Simulation summary

[r2SCAN+D4] La2HAsO2 [Cmcm]: magnetization M = 0.00 μB per atom
[r2SCAN] lanthanum hafnium oxynitride [Pnma]: compression modulus = 189 GPa
[Boltzmann equation in r2SCAN] chalcopyrite ZnSiAs2 [I-42d], temperature: 300: directionally averaged lattice contribution to the thermal conductivity at 300 K (DFT, r2SCAN) = 22.0 W/m·K, smallest principal value of the lattice thermal conductivity tensor at 300 K from the Boltzmann transport equation with r²SCAN = 20.97 W/m·K, r2SCAN Boltzmann-transport lattice thermal conductivity anisotropy (highest/lowest direction) at 300 K = 1.08, ⟨Γ/ω⟩ (phonon BTE, r2SCAN, 300 K) = 0.46 %, relative coherence contribution to the lattice thermal conductivity at 300 K (BTE, r2SCAN) = 0.72 % [observed: thermal conductivity = 14 W/(m K) (300 K)]
[r2SCAN] LaSeS [P21/c]: mean sound velocity (Debye average) = 2.96 km s⁻¹, max. P-wave velocity V_P over all directions = 5.09 km s⁻¹, lowest elastic wave velocity along any direction = 2.45 km s⁻¹, characteristic acoustic impedance of the polycrystalline material = 26.4 MRayl, Cahill minimum thermal conductivity κ_min at 300 K = 0.62 W/m·K
[r2SCAN] CuBe6 intermetallic [R-3]: compression modulus = 136 GPa
[Boltzmann equation in r2SCAN+U] ZnMoO2 (zinc molybdenum oxide) [P42/mmc], temperature: 300: proportion of κ_lat due to intermode phonon tunnelling at 300 K (Boltzmann transport, r²SCAN+U) = 1.08 %
[r2SCAN] barium zinc fluoride [P21/c], (101) face: surface formation energy = 0.49 J/m2
[r2SCAN] PbHgO3 (lead mercury oxide) [P63/mmc]: magnetization M = 0.00 μB per atom
[r2SCAN+rVV10] ordered PbSe0.5S0.5 [R-3m]: G-modulus = 32 GPa, Young's modulus E = 80 GPa
[r2SCAN] Tm15H4O15F11 [P3m1]: compression modulus = 151 GPa
[r2SCAN] BaAu2O2 [I4/mmm]: formation energy = -1.19 eV per atom
[PBEsol] Ga [Pnnm], (130) surface: surface formation energy = 0.44 J/m2 [observed: Ga (Cmce): mean surface energy = 0.77 J/m² (293 K)]
[r2SCAN+rVV10] GaGe4As [P3m1], temperature: 300: phonon thermal conductivity κ_ph in the direction where it is highest, from the Boltzmann equation with r2SCAN at 300 K = 44.71 W/m·K, average lattice thermal conductivity κ_L at 300 K without isotope scattering (Boltzmann transport equation, r2SCAN) = 47.23 W/m·K, four-phonon contribution to the total scattering rate of heat-carrying phonons at 300 K (BTE, r2SCAN) = 8.5 %, phonon MFP at 50% of cumulative κ_L at 300 K from the Boltzmann transport equation with r2SCAN = 238.3 nm, lattice contribution to the thermal conductivity along a at 300 K (Boltzmann transport, r2SCAN functional) = 44.71 W/m·K, κ_lat,b (300 K, BTE, r2SCAN) = 44.71 W/m·K
[r2SCAN+U] Nb3Ti3Fe2Ba7NaO24 [R3m]: crystallographic density D_x = 6.02 g/cm^3, decomposition energy (negative if stable) = 12 meV/atom
[r2SCAN] Ga2MgSiAs4 [I-42m], (102) face: valence band maximum below the vacuum level = 5.32 eV
[the Bethe-Salpeter equation (on r2SCAN's bands)] SrPbNdCoTi2O9 [Ima2]: BSE binding energy of the lowest singlet exciton = 0.675 eV, singlet–triplet exchange splitting of the lowest exciton = 487.7 meV, splitting between the lowest singlet and the first non-dark singlet = 548 meV